{"formula": "ZnGe2(NH3)2(CH3)2SeS3", "sg": "P1", "xc": "HSE06", "calculated direct band gap [eV]": 3.63, "ρ [g/cm³]": 1.64, "E_hull (compound itself excluded from the hull) [meV per atom]": 17}
{"formula": "TcTa₂K₃O₈F", "sg": "Cmcm", "xc": "r²SCAN", "formation energy from the elements [eV/atom]": -2.64}
{"formula": "V-Cr-Ni compound V₉Cr₃Ni₄", "sg": "P4̄2m", "xc": "r²SCAN", "bulk modulus K [GPa]": 189}
{"formula": "Ir₃O₅ (iridium oxide)", "sg": "P2₁/c", "xc": "r²SCAN", "ρ [g/cm³]": 12.46, "E_hull (compound itself excluded from the hull) [meV per atom]": 90, "E_coh per atom [eV/atom]": 5.25, "total density of states (TDOS) at EF [per eV per atom]": 0.55}
{"formula": "Ru₃P₄ (ruthenium phosphide)", "sg": "P1̄", "xc": "r²SCAN+rVV10", "net magnetization [μ_B/atom]": 0.00}
{"formula": "TiGe₂N₄", "sg": "P2₁/m", "case": "NM calculation", "xc": "r²SCAN", "formation energy from the elements [eV/atom]": -0.59}
{"formula": "SnMo₂O₆ (tin molybdenum oxide)", "sg": "Pbcn", "xc": "r²SCAN+U+rVV10", "net magnetization [μ_B/atom]": 0.00}
{"formula": "SnGeS₃", "sg": "Pnma", "measured": "SnGeS3 (P21/c): volume = 24.47 Å³/atom (diffraction)", "xc": "rev-vdW-DF2", "volume per atom [Å³/atom]": 22.9}
{"formula": "BiNb₂O₇ (bismuth niobium oxide)", "sg": "P1", "xc": "r²SCAN+rVV10", "ρ [g/cm³]": 5.66, "E_hull (compound itself excluded from the hull) [meV per atom]": 128, "E_coh per atom [eV/atom]": 5.92}
{"formula": "Hf₆Si (hafnium silicide)", "sg": "I4/mcm", "case": "NM calculation", "xc": "r²SCAN", "ρ [g/cm³]": 12.40, "E_coh per atom [eV/atom]": 6.37, "total density of states (TDOS) at EF [per eV per atom]": 0.79}
{"formula": "Zn₂Ni₂CoP₂S₂", "sg": "P3m1", "xc": "r²SCAN+rVV10", "formation energy from the elements [eV/atom]": -0.57}
{"formula": "Si₂B₁₁P", "sg": "Cmc2₁", "xc": "HSE06", "calculated direct band gap [eV]": 3.45}
{"formula": "YHf₃N₃ (yttrium hafnium nitride)", "sg": "I4₁32", "xc": "r²SCAN", "ρ [g/cm³]": 11.22, "E_hull (compound itself excluded from the hull) [meV per atom]": 93, "E_coh per atom [eV/atom]": 6.99, "total density of states (TDOS) at EF [per eV per atom]": 0.44}
{"formula": "Tm₃ScS₆ (thulium scandium sulfide)", "sg": "C2/m", "xc": "HSE06", "remark": "4f levels left out", "calculated direct band gap [eV]": 2.69}
{"formula": "GeSi₂Se₆", "sg": "Fdd2", "xc": "r²SCAN+rVV10", "volume per atom [Å³/atom]": 26.1}
{"formula": "Al₂O₃ (aluminum oxide)", "sg": "C2/m", "measured": "Al2O3 (sapphire, R-3c): band gap = 8.86 eV (perpendicular orientation)", "xc": "HSE06", "calculated direct band gap [eV]": 7.18}
{"formula": "ScMnAu4", "sg": "P4/mmm", "case": "(112) surface", "xc": "r²SCAN", "vacuum work function [eV]": 3.88}
{"formula": "LiO2", "sg": "Pbca", "case": "(001) surface", "xc": "r²SCAN", "vacuum work function [eV]": 4.94}
{"formula": "jacutingaite (Pt₂HgSe₃)", "measured": "Pt2HgSe3 (C2/m): volume = 23.82 Å³/atom (diffraction)", "xc": "r²SCAN", "volume per atom [Å³/atom]": 21.5}
{"formula": "NaSrP (sodium strontium phosphide)", "sg": "Pnma", "case": "(210) surface", "xc": "r²SCAN", "E_surf [J/m²]": 0.64}
{"formula": "Sr2ZnCoO4", "sg": "Pmc21", "xc": "r²SCAN+U", "net magnetization [μ_B/atom]": 0.00}
{"formula": "ZnGeN2", "sg": "I-42d", "xc": "r²SCAN", "net magnetization [μ_B/atom]": 0.00}
{"formula": "Mo₂SiO₇", "sg": "P4/mbm", "xc": "r²SCAN+rVV10", "calculated E_gap [eV]": 0.00}
{"formula": "face-centered cubic Ta", "case": "(001) surface", "measured": "Ta (Im-3m): work function = 4.15 eV (single crystal, (001) face)", "xc": "r²SCAN", "vacuum work function [eV]": 4.58}
{"formula": "CoWO₇Se", "sg": "Pmn2₁", "xc": "r²SCAN+U+rVV10", "volume per atom [Å³/atom]": 12.7}
{"formula": "ScSiBi₄", "sg": "C2/m", "xc": "r²SCAN+rVV10", "volume per atom [Å³/atom]": 28.7}
{"formula": "Mn3Cr2Ge3O12", "sg": "Ia-3d", "measured": "saturation moment per atom = 0.51 μB (garnet, extrapolated to 0 K; not saturated at 60 kOe)", "xc": "r²SCAN+U", "largest site-resolved magnetic moment [μ_B]": 4.41, "magnetisation μ0M [T]": 1.12, "energy advantage of parallel spin alignment over the best alternative arrangement [meV per magnetic atom]": 1}
{"formula": "TiRu₂O₆ (titanium ruthenium oxide)", "sg": "P4̄2₁m", "xc": "r²SCAN", "formation energy from the elements [eV/atom]": -1.89}
{"formula": "half-Heusler MnLiAs", "case": "(331) surface", "xc": "r²SCAN+rVV10", "E_surf [J/m²]": 0.90}
{"formula": "Mn2F5", "sg": "P-1", "xc": "r²SCAN+U", "largest site-resolved magnetic moment [μ_B]": 4.11, "magnetisation μ0M [T]": 0.00, "energy advantage of parallel spin alignment over the best alternative arrangement [meV per magnetic atom]": -4}
{"formula": "AgBi₂TaS₆ (silver bismuth tantalum sulfide)", "sg": "P2₁", "xc": "r²SCAN+rVV10", "volume per atom [Å³/atom]": 23.4}
{"formula": "ScSi₂O₆", "sg": "P2₁/m", "xc": "r²SCAN", "remark": "the magnetic order is undecided", "largest site-resolved magnetic moment [μ_B]": 0.57, "magnetisation μ0M [T]": 0.05, "energy advantage of parallel spin alignment over the best alternative arrangement [meV per magnetic atom]": 0.0}